[GGA-PBEsol] aluminum orthotantalate (C2/m, No. 12), ε_biax = -3.6% in the (001) plane: calculated band gap = 4.1 eV
[HSE06@PBE] Ta2O5 (Cmmm), -1% biaxial strain in the (010) plane: calculated band gap = 4.1 eV; vs experimental value: unstrained Ta2O5 (Amm2): band gap = 4.0 eV (powder, diffuse reflectance)
[LAK] ZrNbW2N4 (Pmm2): calculated band gap = 0.0 eV
[GW (G₀W₀@LDA)] zinc-blende CdTe (F-43m), -4.5% uniaxial strain along [111] (remark: doubtful: a single step from semilocal orbitals may not be sound here): calculated band gap = 0.8 eV; vs experimental value: unstrained CdTe (F-43m): band gap = 1.4 eV (298 K, direct)